{"formula": "TcGa2Sn", "sg": "P42/mnm", "xc": "r2SCAN+rVV10", "heat of formation [eV/atom]": -0.14}
{"formula": "ordered Zr0.5Ti0.5Te2", "sg": "P-3m1", "xc": "r2SCAN+D4", "heat of formation [eV/atom]": -0.94}
{"formula": "perovskite LaWN3", "xc": "DFT-r2SCAN", "heat of formation [eV/atom]": -1.22}
{"formula": "Bi2SeS2", "sg": "Pnma", "xc": "r2SCAN+rVV10", "heat of formation [eV/atom]": -0.45}
{"formula": "Nb2SiTe4", "sg": "P21/c", "xc": "r2SCAN+rVV10", "heat of formation [eV/atom]": -0.57}
{"formula": "Ba2CaAgHf3TaO12", "sg": "P1", "xc": "DFT-r2SCAN", "heat of formation [eV/atom]": -3.28}
{"formula": "KLiHfO3", "sg": "Cmcm", "xc": "r2SCANh", "heat of formation [eV/atom]": -2.81}
{"formula": "GaAlSnO5", "sg": "Cm", "xc": "DFT-r2SCAN", "heat of formation [eV/atom]": -2.29}
{"formula": "YCr(BO3)2", "sg": "R-3", "xc": "r2SCAN+U", "heat of formation [eV/atom]": -2.99}
{"formula": "Ti3WC4", "sg": "I4/mmm", "xc": "DFT-r2SCAN", "heat of formation [eV/atom]": -0.79}
{"formula": "CdTe3", "sg": "Im-3m", "xc": "r2SCAN+rVV10", "heat of formation [eV/atom]": -0.19}
{"formula": "SiAsH", "sg": "R3m", "xc": "HSE06+D3", "heat of formation [eV/atom]": 0.01}
{"formula": "YSb2O4Cl", "sg": "P4212", "xc": "DFT-r2SCAN", "heat of formation [eV/atom]": -2.23}
{"formula": "ZnO", "sg": "P63mc", "xc": "DFT-r2SCAN", "heat of formation [eV/atom]": -1.63, "lab value": "ZnO (zincite, P63mc): formation enthalpy = -348.28 kJ/mol (298 K)"}
{"formula": "CaNi5O10", "sg": "C2/m", "xc": "DFT-r2SCAN", "heat of formation [eV/atom]": -1.27}
{"formula": "chalcopyrite MgGeP2", "xc": "DFT-r2SCAN", "heat of formation [eV/atom]": -0.40}
{"formula": "Mg4HfN4", "sg": "P-1", "xc": "DFT-r2SCAN", "heat of formation [eV/atom]": -1.15}
{"formula": "RuVO4", "sg": "I41md", "xc": "DFT-r2SCAN", "heat of formation [eV/atom]": -1.90}
{"formula": "Fe8Sn", "sg": "R-3", "xc": "DFT-r2SCAN", "heat of formation [eV/atom]": 0.02}
{"formula": "Ca3MgGeN4", "sg": "Pnna", "xc": "DFT-r2SCAN", "heat of formation [eV/atom]": -0.94}
{"formula": "W2Tc5Ge2", "sg": "Cmcm", "xc": "DFT-r2SCAN", "heat of formation [eV/atom]": -0.06}
{"formula": "NbB2", "sg": "I41/amd", "xc": "DFT-r2SCAN", "heat of formation [eV/atom]": -0.74, "lab value": "NbB2 (P6/mmm): formation enthalpy = -181 kJ/mol (298 K, direct synthesis calorimetry)"}
{"formula": "Al2B3", "sg": "P-31m", "xc": "DFT-r2SCAN", "heat of formation [eV/atom]": -0.03}
{"formula": "RhAl3", "sg": "Cmcm", "xc": "DFT-r2SCAN", "heat of formation [eV/atom]": -0.68}
{"formula": "NbCu2", "sg": "P6/mmm", "case": "spin-restricted", "xc": "DFT-r2SCAN", "heat of formation [eV/atom]": -0.02}
{"formula": "BiInO3", "sg": "R3c", "xc": "r2SCAN+rVV10", "heat of formation [eV/atom]": -1.60}
{"formula": "Sc4C3", "sg": "I-43d", "xc": "DFT-r2SCAN", "heat of formation [eV/atom]": -0.64}
{"formula": "K10Cd4Si4O17", "sg": "R3c", "xc": "r2SCAN+rVV10", "heat of formation [eV/atom]": -2.15}
{"formula": "Na2BeF4", "sg": "Ama2", "xc": "DFT-r2SCAN", "heat of formation [eV/atom]": -3.24}
{"formula": "HgSb2", "sg": "R-3m", "xc": "HSE06+D3", "heat of formation [eV/atom]": 0.13}
{"formula": "LiB", "sg": "R-3m", "xc": "DFT-r2SCAN", "heat of formation [eV/atom]": -0.20}
{"formula": "Cs2Cu2GeO4", "sg": "Fddd", "xc": "r2SCAN+U", "heat of formation [eV/atom]": -1.45}